ordered HgS<sub>0.5</sub>Te<sub>0.5</sub> [P-4m2]
functional: SCAN
average volume per atom: 30 A^3/atom

rock-salt SrS [Fm-3m], -1.2% uniaxial deformation along [111]
functional: PBEsol
average volume per atom: 27 A^3/atom
measured: unstrained SrS (Fm-3m): volume 27.27 Å³/atom (diffraction)